Simulation summary

formula & symmetry & method & remark & net magnetic moment μ [Bohr magnetons per atom] & measured \\
\hline
LaCsS$_2$ & R-3m, rhombohedral & r2SCAN+rVV10 & - & 0.0 & - \\
Zn$_2$KPS & I4mm, tetragonal & r2SCAN & - & 0.0 & - \\
Y2Mn2O7 & Fd-3m & r2SCAN+U & - & 0.5 & saturation moment per atom = 0.4818 μB (powder, 5 K, magnetization versus field) \\
Ti$_2$NiMgO$_6$ & R3, rhombohedral & r2SCAN+U & - & 0.0 & - \\
SbAs$_3$Se$_6$ & Cm, monoclinic & r2SCAN+rVV10 & - & 0.0 & - \\
TiZrCaO$_5$ & Pmn2$_1$, orthorhombic & r2SCAN & - & 0.0 & - \\
Sm2Zn17 & R-3m & PBE & 4f moments left out & 0.0 & - \\
CrFeS$_3$ & Pnma, orthorhombic & r2SCAN & - & 0.0 & - \\
TlSr2O3Br & P-6m2 & r2SCAN & - & 0.0 & - \\
Fe3B2 & P4/mbm & r2SCAN & - & 1.4 & - \\
half-Heusler IrHfSb & - & PBE & - & 0.0 & - \\
Li$_4$Ge & I4/m, tetragonal & r2SCAN & - & 0.0 & - \\